1. orthorhombic YGa in Cmcm, no. 63: DFT (r2SCAN) formation enthalpy -0.76 eV per atom [lab value: formation enthalpy -140 kJ/mol (powder, high-temperature direct synthesis calorimetry)]
2. half-Heusler TaCoSn in F-43m: DFT (r2SCAN) formation enthalpy -0.25 eV per atom
3. orthorhombic RbGaBr4 in Pnma, no. 62: r2SCAN+rVV10 formation enthalpy -1.36 eV per atom
4. rhombohedral Ba(N3)2 in R-3m, no. 166: hybrid DFT (HSE06) formation enthalpy -0.05 eV per atom [lab value: Ba(N3)2 (P21/m): formation enthalpy -22.2 kJ/mol, or -0.0329 eV/atom (298 K)]
5. tetragonal CaCd2Ge2 in I4/mmm, no. 139: DFT (r2SCAN) formation enthalpy -0.28 eV per atom
6. monoclinic Ca2BN2(N3) in C2/m, no. 12: hybrid DFT (HSE06) formation enthalpy -0.70 eV per atom
7. ThOsZn in Imma: r2SCAN+rVV10 formation enthalpy -0.24 eV per atom
8. wurtzite-derived Mg2SbN3 in Cmc21: r2SCAN+rVV10 formation enthalpy -0.55 eV per atom